At the r2SCAN+rVV10 level, Si2H2Cl4 [P21/c] (at a pressure of 2 GPa) shows a cell length a of 6.792 Å, a cell length b of 6.069 Å, a cell length c of 7.879 Å, a ρ_calc of 2.125 g cm⁻³, a ⟨dNN⟩ of 1.757 Å and a shortest Cl–neighbor distance in the first coordination shell of 2.044 Å.
At the HSE06+D3 level, CSe2 [P42/mnm] shows a cell length a of 5.808 Å, a cell length c of 6.348 Å, a ρ_calc of 2.635 g cm⁻³, a ⟨dNN⟩ of 1.686 Å, a shortest Se–neighbor distance in the first coordination shell of 1.686 Å and a distance from selenium to the furthest atom in its first coordination sphere of 1.686 Å.
According to GGA-PBEsol, MnAl [P4/mmm] (biaxially strained by +1.2% in the (001) plane) (remark: not the ground state) has a cell length a of 2.824 Å, a cell length c of 3.145 Å, a ρ_calc of 5.426 g cm⁻³, a ⟨dNN⟩ of 2.541 Å, a shortest Al–neighbor distance in the first coordination shell of 2.541 Å and a distance from aluminum to the furthest atom in its first coordination sphere of 2.824 Å. As measured, unstrained MnAl (τ (L1_0), P4/mmm) has a density of 5.2 g/cm³. As measured, unstrained MnAl (τ, tetragonally distorted CsCl type, P4/mmm) has a = 2.77, c = 3.54 Å.
At the HSE level, AgScBa2O4 [P4/mmm] shows a cell length a of 4.122 Å, a cell length c of 8.433 Å, a ρ_calc of 5.695 g cm⁻³ and a ⟨dNN⟩ of 2.220 Å.
At the HSE06+D3 level, Bi2Se3 [C2/m] shows a cell length a of 14.92 Å, a cell length b of 4.030 Å, a cell length c of 9.780 Å, a ρ_calc of 7.422 g cm⁻³, a ⟨dNN⟩ of 2.715 Å and an interaxial angle β in the conventional cell of 94.49 °. In the lab, Bi2Se3 (trigonal, R-3m) shows a density of 7.4 g/cm³.
At the HSE06+D3 level, C10H10O2S2 [C2/c] (biaxially strained by +1.5% in the (010) plane) shows a cell length a of 22.64 Å, a cell length b of 5.239 Å, a cell length c of 9.279 Å, a ρ_calc of 1.462 g cm⁻³, a ⟨dNN⟩ of 1.180 Å and a shortest O–neighbor distance in the first coordination shell of 1.354 Å. In the lab, C10H10O2S2 (C2/c) shows a = 22.175, b = 5.392, c = 9.083 Å (single crystal, 153 K, single-crystal X-ray diffraction, on the paper's own axes).
According to r²SCAN, Ag3Ba2YO6 [P4/mmm] (at a pressure of 12 GPa) has a cell length a of 3.976 Å, a cell length c of 11.64 Å, a ρ_calc of 7.070 g cm⁻³, a ⟨dNN⟩ of 2.160 Å, a shortest Ag–neighbor distance in the first coordination shell of 1.962 Å and a distance from silver to the furthest atom in its first coordination sphere of 1.991 Å.
According to r²SCAN, ZrAgNO [P4/mmm] (at a pressure of 2.5 GPa) has a cell length a of 3.324 Å, a cell length c of 4.403 Å, a ρ_calc of 7.820 g cm⁻³, a ⟨dNN⟩ of 2.202 Å, a shortest N–neighbor distance in the first coordination shell of 2.202 Å and a distance from nitrogen to the furthest atom in its first coordination sphere of 2.350 Å.
According to r²SCAN, LuY4P5 [I4/m] has a cell length a of 8.936 Å, a cell length c of 5.653 Å, a ρ_calc of 5.043 g cm⁻³, a ⟨dNN⟩ of 2.808 Å, a shortest P–neighbor distance in the first coordination shell of 2.795 Å and a distance from phosphorus to the furthest atom in its first coordination sphere of 2.850 Å.
According to r²SCAN, InCu6Pt [P-6m2] has a cell length a of 5.306 Å, a cell length c of 4.303 Å, a ρ_calc of 10.94 g cm⁻³ and a ⟨dNN⟩ of 2.585 Å.
According to r²SCAN, HgGeBi2 [I-42d] (+1.6% [110] uniaxial strain) has a cell length a of 6.693 Å, a cell length c of 12.60 Å, a ρ_calc of 8.138 g cm⁻³, a ⟨dNN⟩ of 2.804 Å, a shortest Ge–neighbor distance in the first coordination shell of 2.771 Å and a distance from germanium to the furthest atom in its first coordination sphere of 2.776 Å.
At the r²SCAN level, PbZn4Te5 [I4/mmm] shows a cell length a of 4.246 Å, a cell length c of 28.89 Å, a ρ_calc of 7.056 g cm⁻³ and a ⟨dNN⟩ of 2.813 Å.
According to r²SCAN, Al3BNP3 [Cm] (+2% biaxial strain in the (010) plane) has a cell length a of 11.91 Å, a cell length b of 3.468 Å, a cell length c of 6.295 Å, a ρ_calc of 2.569 g cm⁻³, a ⟨dNN⟩ of 2.005 Å and a shortest B–neighbor distance in the first coordination shell of 1.641 Å.
According to GGA-PBEsol, Mn2SmGe2 [I4/mmm] has a cell length a of 3.931 Å, a cell length c of 10.87 Å, a ρ_calc of 8.016 g cm⁻³ and a ⟨dNN⟩ of 2.537 Å. Experimentally, it has a = 4.062, c = 10.889 Å (tetragonal ThCr2Si2-type, 300 K, powder XRD).
At the HSE level, NiSrSO6 [P312] (biaxially strained by -0.5% in the (0001) plane) shows a cell length a of 4.654 Å, a cell length c of 5.396 Å, a ρ_calc of 4.502 g cm⁻³, a ⟨dNN⟩ of 1.760 Å, a shortest Ni–neighbor distance in the first coordination shell of 1.841 Å and a distance from nickel to the furthest atom in its first coordination sphere of 1.841 Å.
At the r²SCAN level, In5N2Sb3 [Imm2] (-0.8% [010] uniaxial strain) shows a cell length a of 3.486 Å, a cell length b of 24.34 Å, a cell length c of 5.561 Å, a ρ_calc of 6.809 g cm⁻³, a ⟨dNN⟩ of 2.477 Å and a shortest N–neighbor distance in the first coordination shell of 2.131 Å.
At the r²SCAN level, Co3Sc6AsP2 [C2] (at a pressure of 7.5 GPa) shows a cell length a of 8.277 Å, a cell length b of 9.615 Å, a cell length c of 5.132 Å, a ρ_calc of 5.116 g cm⁻³, a ⟨dNN⟩ of 2.484 Å and a shortest Sc–neighbor distance in the first coordination shell of 2.592 Å.
According to rev-vdW-DF2, V2ZrHfSe8 [P2/m] (at a pressure of 4 GPa) has a cell length a of 6.078 Å, a cell length b of 3.515 Å, a cell length c of 11.51 Å, a ρ_calc of 6.772 g cm⁻³, a ⟨dNN⟩ of 2.566 Å and a shortest Hf–neighbor distance in the first coordination shell of 2.626 Å.
According to r²SCAN, Fe3Au8 [C2/m] (spins ferromagnetic) has a cell length a of 9.137 Å, a cell length b of 3.995 Å, a cell length c of 10.16 Å, a ρ_calc of 16.12 g cm⁻³, a ⟨dNN⟩ of 2.777 Å and an interaxial angle β in the conventional cell of 104.6 °.
According to r²SCAN, Pt9FeW2 [P4/mmm] has a cell length a of 3.937 Å, a cell length c of 11.72 Å, a ρ_calc of 19.92 g cm⁻³ and a ⟨dNN⟩ of 2.741 Å.
At the r²SCAN level, InAg2CuLa4 [R-3m] shows a cell length a of 5.401 Å, a cell length c of 26.21 Å, a ρ_calc of 7.145 g cm⁻³ and a ⟨dNN⟩ of 3.173 Å.
According to r²SCAN, TiS [P-6m2] (biaxially strained by +1.6% in the (11-20) plane) has a cell length a of 3.298 Å, a cell length c of 3.268 Å, a ρ_calc of 4.370 g cm⁻³, a ⟨dNN⟩ of 2.494 Å, a shortest Ti–neighbor distance in the first coordination shell of 2.494 Å and a distance from titanium to the furthest atom in its first coordination sphere of 2.510 Å. Measurements on unstrained TiS (P-6m2) find a = 3.287, c = 3.21 Å (powder). Measurements on unstrained TiS (rhombohedral, high temperature form) find a density of 4.5 g/cm³.
According to r²SCAN, PdHf [P4/nmm] (biaxially strained by -3% in the (110) plane) has a cell length a of 3.390 Å, a cell length c of 6.090 Å, a ρ_calc of 13.54 g cm⁻³, a ⟨dNN⟩ of 2.669 Å, a shortest Hf–neighbor distance in the first coordination shell of 2.669 Å and a distance from hafnium to the furthest atom in its first coordination sphere of 3.390 Å.
According to r²SCAN, Ni2W [Cmcm] (biaxially strained by +1% in the (001) plane) has a cell length a of 2.630 Å, a cell length b of 13.56 Å, a cell length c of 4.144 Å, a ρ_calc of 13.54 g cm⁻³, a ⟨dNN⟩ of 2.522 Å and a shortest W–neighbor distance in the first coordination shell of 2.525 Å.
According to r²SCAN, Al5InAs4Sb2 [P3m1] has a cell length a of 4.159 Å, a cell length c of 20.69 Å, a ρ_calc of 4.249 g cm⁻³ and a ⟨dNN⟩ of 2.531 Å.
At the r²SCAN level, D022 NbPd3 [I4/mmm] (+2.4% biaxial strain in the (001) plane) shows a cell length a of 3.999 Å, a cell length c of 7.817 Å, a ρ_calc of 10.95 g cm⁻³, a ⟨dNN⟩ of 2.796 Å, a shortest Nb–neighbor distance in the first coordination shell of 2.796 Å and a distance from niobium to the furthest atom in its first coordination sphere of 2.827 Å. Experiment gives unstrained NbPd3 (I4/mmm) a = 3.87, c = 7.96 Å (diffraction).
According to r²SCAN, ScInAl2N4 [C2/m] has a cell length a of 10.22 Å, a cell length b of 3.063 Å, a cell length c of 5.260 Å, a ρ_calc of 5.524 g cm⁻³, a ⟨dNN⟩ of 2.110 Å and an interaxial angle β in the conventional cell of 99.81 °.
At the GGA-PBEsol level, CoPd4In3 [P2/m] (+0.8% biaxial strain in the (001) plane) shows a cell length a of 5.622 Å, a cell length b of 4.056 Å, a cell length c of 5.625 Å, a ρ_calc of 10.76 g cm⁻³, a ⟨dNN⟩ of 2.718 Å and a shortest Co–neighbor distance in the first coordination shell of 2.688 Å.
According to HSE, corundum-type Nb2Mg4O9 has a cell length a of 5.148 Å, a cell length c of 13.98 Å, a ρ_calc of 4.419 g cm⁻³ and a ⟨dNN⟩ of 1.954 Å. Experiment gives Nb2Mg4O9 (P-3c1) a = 5.171 Å (Nb2Mn4O9 type).
According to r²SCAN, Sc2ZrPd [P4/mmm] (+0.5% biaxial strain in the (001) plane) has a cell length a of 3.337 Å, a cell length c of 7.505 Å, a ρ_calc of 5.714 g cm⁻³, a ⟨dNN⟩ of 2.936 Å, a shortest Zr–neighbor distance in the first coordination shell of 3.196 Å and a distance from zirconium to the furthest atom in its first coordination sphere of 3.337 Å.
According to r²SCAN, NiCu5 [Cmmm] has a cell length a of 3.578 Å, a cell length b of 10.62 Å, a cell length c of 3.544 Å, a ρ_calc of 9.280 g cm⁻³, a ⟨dNN⟩ of 2.497 Å and a shortest Ni–neighbor distance in the first coordination shell of 2.495 Å.
According to r²SCAN, Y8Te3 [R-3m] (at 2 GPa) has a cell length a of 3.908 Å, a cell length c of 77.70 Å, a ρ_calc of 5.304 g cm⁻³, a ⟨dNN⟩ of 3.215 Å, a shortest Y–neighbor distance in the first coordination shell of 3.008 Å and a distance from yttrium to the furthest atom in its first coordination sphere of 3.908 Å.